Simulation summary

CoPd3 (Pm-3m) / BLYP / bulk modulus B0: 140 GPa
tellurium-I, +1.5% shear strain between [1-100] and [0001] / PET-OMAD-S+D3(BJ) (machine-learned potential) (remark: doubtful: it relaxed to a cell whose proportions differ from the given one's by over 8%; without LO-TO splitting) / ω_max(Γ): 108 cm^-1 [experimental value: unstrained Te (crystalline tellurium, P3121): highest zone-centre phonon 142 cm⁻¹ (Raman scattering)]
triclinic Ge2Sb2Te5 (GST) (P-1, No. 2) / r2SCAN+rVV10 (remark: doubtful: it includes the strain energy of another functional's geometry) / total energy with respect to the Cm-ordered phase: 4.947 meV per atom
NbWTi2O8 (Pm), +3.6% biaxial strain in the (100) plane / PBEsol / lattice parameter a: 4.536 Å / b-axis length: 2.995 Å / unit-cell parameter c: 9.842 Å / crystal density: 6.215 g/cm3 / mean nearest-neighbour distance: 1.970 Å / minimum distance from O to its nearest neighbors: 1.925 Å
famatinite-type AlGa3As4, +1% biaxial strain in the (100) plane / GFN1-xTB (tight binding) / strain-induced change in total energy: 1.149 meV per atom / average in-plane stress (σxx + σyy)/2 (tensile > 0): 0.747 GPa
21R-silicon carbide, +1.5% uniaxial strain along [1-100] / GFN1-xTB (tight binding) / hole eff. mass (directional harmonic avg.): 0.856 mₑ [experimental value: unstrained SiC (α, hexagonal, P63mc): hole mass 1 m_e]
VWN2 (P63/mmc) / PET-OMat-S (machine-learned potential) (remark: without LO-TO splitting) / ω_max(Γ): 666 cm^-1
ZrNBr (zirconium nitride bromide), 2D sheet / SevenNet-l3i5+D3(BJ) (machine-learned potential) (remark: without LO-TO splitting) / ω_max(Γ): 620 cm^-1